Calculated properties

[LDA] tetragonal ZrCr2Al4(101) surface (space group I4/mmm, tetragonal), 11.8-Å-thick slab: work function = 4.7 eV
[HSE06] cubic NbIr3 (space group Pm-3m, cubic), Sb(Ir), on 1 of 24 sublattice sites: density of states within about 0.4 eV of the Fermi level = 0.266 states/eV per atom
[r2SCAN] monoclinic Mg2Zn4SeS4Te (space group Cm, monoclinic): volume = 23 Å³ per atom
[r2SCAN] tetragonal HfFe4Al8 (space group I4/mmm, tetragonal), Ga(Al) (12-fold site), on 1 of 32 sublattice sites (remark: doubtful): substitution energy = 0.3 eV
[PBEsol] tetragonal Mg3ZrIr4 (space group P4/mmm, tetragonal), neutral Mg(Ir), supercell size: 32 atoms, reference: pure elements: formation energy = 0.6 eV
[r2SCAN] wurtzite aluminum antimonide: lattice constant a = 4.358 Å, lattice constant c = 7.187 Å, density = 4.179 g/cm³, mean distance to the nearest neighbour = 2.675 Å, mean distance from Al to its 4 nearest neighbours = 2.678 Å; vs experimental value: AlSb (cubic, F-43m): density 4.26 g/cm³ (298 K)
[r2SCAN] tetragonal Y5Au4Al(110) surface (space group P4/mmm, tetragonal), 7.5-Å-thick slab: surface energy = 1.1 J/m²
[AM05] rhombohedral Ba2CaBiO6 (space group R-3, rhombohedral), Cd(Ca), on 1 of 4 sublattice sites (remark: doubtful: it includes the strain energy of another functional's geometry): substitution energy = 4.3 eV
[HSE06] tetragonal SrRuPF (space group P4/nmm, tetragonal): calculated band gap = 0.0 eV
[HSE06] orthorhombic TiPtSi2(010) surface (space group Pmn21, orthorhombic), 16.7-Å-thick slab: density of states within about 0.2 eV of the Fermi level = 0.404 states/eV per atom
[vdW-DF3-opt2] cubic lead metasilicate (space group Pm-3m, cubic): bulk modulus = 211 GPa; vs experimental value: PbSiO3 (P2/c): bulk modulus 52 GPa (synchrotron X-ray diffraction in a diamond anvil cell with helium)
[LDA] monoclinic Ga2SeTe2(010) surface (space group Cc, monoclinic), 7.0-Å-thick slab: calculated smallest direct gap = 0.909 eV; vs experimental value: bulk Ga2SeTe2 (defect zincblende with ordered vacancy planes, F-43m): band gap 1.22 eV (optical transmission and reflectance)
[MACE-MPA-0 (machine-learned potential)] tetragonal Ni2AuIn (space group P4/mmm, tetragonal), neutral In(Au), supercell size: 32 atoms, reference: pure elements: formation energy = 0.0 eV
[HSE06] LaIr2GaGe (space group P4/nmm), (100) surface, 12.6 Å film (remark: doubtful: it includes the strain energy of another functional's geometry): surface energy = 1.4 J/m²
[PBEsol] trigonal FrRb2Br3 (space group P-3m1, trigonal): bulk modulus = 13 GPa
[PBEsol] tetragonal V5RuFe4(110) surface (space group P4/mmm, tetragonal), 8.1-Å-thick slab: surface energy = 2.7 J/m²